Calculated properties

Co₂NiAl₅ (space group #166), mercury incorporated on the aluminum sublattice (site 3 of 3), 20% Hg-doped by r²SCAN => density of states within about 0.4 eV of the Fermi energy 0.622 states/eV per atom, spin polarisation of the electronic states near the Fermi level -47.04 %, total spin magnetic moment of the cell 4.185 Bohr magnetons, largest local spin magnetic moment μ_spin 1.808 Bohr magnetons
Cu₂ZnO₄ (space group #160), neutral vacant oxygen site (site 2 of 4), relative to the pure elements, supercell of 28 atoms by LDA (remark: doubtful: it includes the strain energy of another functional's geometry) => formation energy 0.75 eV
CsK2Au2 (space group Cmc21), (100) surface, 7.7 Å film by r²SCAN => average nearest-neighbor distance 3.168 Å, distance between the top and bottom atomic planes of the slab 7.975 Å, minimum atomic pair distance r_min 2.797 Å
Ba₂CoB₂O₆ (space group #12) by r²SCAN (remark: not the ground state; doubtful) => hole effective mass (harmonic mean over directions) 5.709 m0
Zr6N7Br (space group P1), close pair by PBEsol (remark: doubtful: the cells may differ in a second way, such as a distortion that only some of them made, so their differences needn't come from the stated change) => pair interaction energy (negative = attractive) -6.644 eV
Au₅Ga₂SnPb (space group #8) by optPBE-vdW => theoretical band gap 0.00 eV
BaGeAs₂O₈ (space group #12), neutral vacant oxygen site (site 3 of 3), 36-site supercell by PBEsol => theoretical largest gap near EF 2.439 eV, theoretical energy separation between the highest filled and lowest empty states 2.439 eV
(101̄1)-oriented SnGe surface (space group #194), hydrogen-terminated film, 10.9 Å thick by r2SCAN+SOC => E_vac − E_VBM 4.52 eV
CuCdBi (space group F-43m) by MACE-MPA-0 (machine-learned potential) => polycrystalline longitudinal sound velocity 2.921 km/s, aggregate shear-wave velocity VS 1.381 km/s, θD from elastic constants 161.9 K
HfTaGaC (space group #164) by r²SCAN => density of states within about 0.2 eV of the Fermi energy 0.279 states/eV per atom
(010)-oriented TiRu₆Al₅ surface (space group #65), 12.7 Å thick film by r2SCAN+SOC => theoretical band gap 0.00 eV
(110)-oriented MgZrPdZn surface (space group #216), 18.3 Å thick film by TM => density of states within about 0.2 eV of the Fermi energy 0.551 states/eV per atom
cadmium silicon phosphide chalcopyrite, iron incorporated on the cadmium sublattice, site fraction 1/10 by r2SCAN+SOC => theoretical largest gap near EF 0.803 eV, theoretical energy separation between the highest filled and lowest empty states 0.803 eV [measured: undoped CdSiP2 (I-42d): band gap = 2.2 eV]
SrGeF₆ (strontium hexafluorogermanate) (space group #225), (110) surface plane, 11.9 Å thick film by HSE06 => average nearest-neighbor distance 1.866 Å, distance between the top and bottom atomic planes of the slab 11.50 Å, minimum atomic pair distance r_min 1.731 Å
MgPb₃Sn₂S₆ (space group #156), selenium incorporated on the sulfur sublattice (site 6 of 6), site fraction 1/18 by MS0 (remark: doubtful: it includes the strain energy of another functional's geometry) => energy of substitution 0.01 eV
Ca3Mn2O7 (space group Cmc21), Al substituting for Mn, 25% Al by LDA (remark: not the ground state) => total spin magnetic moment of the cell 7.998 Bohr magnetons, largest local spin magnetic moment μ_spin 2.461 Bohr magnetons